Calculated properties

InAlP2 (#115), +3% uniaxial strain along [001], other dimensions held by PBEsol → low-frequency dielectric constant 12.5
CdSnO3 (R32) by PBEsol (remark: doubtful) → low-frequency dielectric constant 13.9
Zr4N2O5 (#108) by PBEsol → low-frequency dielectric constant 26.9
Cs2UO2Cl4 (C2/m), +2.25% biaxial strain in the (001) plane, other dimensions held by r2SCAN → low-frequency dielectric constant 6.7
HZO (#88), -0.5% biaxial strain in the (001) plane by PBEsol → low-frequency dielectric constant 48.0 [observed: Hf0.5Zr0.5O2 (orthorhombic Pca2_1 (ferroelectric), Pca21): static permittivity = 32 (film, 10 nm, 300 K, capacitance-electric field measurement)]
ZnInPS (#160) by N12 (remark: doubtful) → low-frequency dielectric constant 11.2
CsUO3Br (#11), +3% uniaxial strain along [010] by PBEsol → low-frequency dielectric constant 11.3
hexagonal lanthanum oxide, +2% uniaxial strain along [11-20] by PBEsol → low-frequency dielectric constant 26.8 [observed: unstrained La2O3 (P-3m1): static permittivity = 30 (approximate value)]
GaAlN2 (C2/m) by PBEsol → low-frequency dielectric constant 30.0
CsNbO3 (P4mm) by PBEsol → low-frequency dielectric constant 29.6
HfSnMo2O10 (#2) by PBEsol → low-frequency dielectric constant 10.2
RbAlSbH (#186) by PBEsol → low-frequency dielectric constant 9.7
zinc-blende gallium nitride, -0.8% uniaxial strain along [110] by PBEsol → low-frequency dielectric constant 10.5 [observed: unstrained GaN (zincblende, F-43m): static permittivity = 9.3]
Tl2PdF3Br (#38) by PBEsol (remark: doubtful) → low-frequency dielectric constant 17.0
MgIn2SiO6 (#148) by PBEsol → low-frequency dielectric constant 21.7
GaAl5P6 (#157), +1% uniaxial strain along [11-20] by PBEsol → low-frequency dielectric constant 11.0
K3Rb3H4F2 (#5) by PBEsol → low-frequency dielectric constant 9.0
CsHI2 (#140) by PBEsol → low-frequency dielectric constant 7.5
SrAgTeBr (P4/nmm) by PBEsol (remark: doubtful) → low-frequency dielectric constant 17.0
CaSiSeO6 (#149) by PBEsol → low-frequency dielectric constant 9.7
scandium oxide (#61) by PBEsol → low-frequency dielectric constant 23.1 [observed: Sc2O3 (bixbyite, Ia-3): static permittivity = 14]
Al2PAs (#160) by PBEsol (remark: doubtful: it relaxed to a cell whose proportions differ from the given one's by over 8%) → low-frequency dielectric constant 11.0
ZnYGaSe2Te2 (#5) by PBEsol (remark: doubtful) → low-frequency dielectric constant 17.8
In2GaAl5N8 (#8) by r2SCAN → low-frequency dielectric constant 9.4
layered perovskite lanthanum dititanate (#4) by r2SCAN+D3(BJ) → low-frequency dielectric constant 55.9 [observed: static permittivity = 50 (ceramic)]
Mg2AgAlTe4 (#121) by PBEsol → low-frequency dielectric constant 9.1
InGa3Al2N6 (#21), -3% biaxial strain in the (001) plane by PBEsol → low-frequency dielectric constant 10.0
enstatite (magnesium metasilicate) by PBEsol → low-frequency dielectric constant 7.4 [observed: static permittivity = 8.23 (enstatite)]
BaBiSbO6 (#149) by PBEsol → low-frequency dielectric constant 11.2
MgCd2HgS4 (P3m1) by PBEsol (remark: doubtful) → low-frequency dielectric constant 10.9
Rb3NbO8 (#121), on the lattice of K3NbO8 by PBEsol → low-frequency dielectric constant 8.0
SrNiSeO6 (P312) by PBEsol (remark: doubtful) → low-frequency dielectric constant 11.2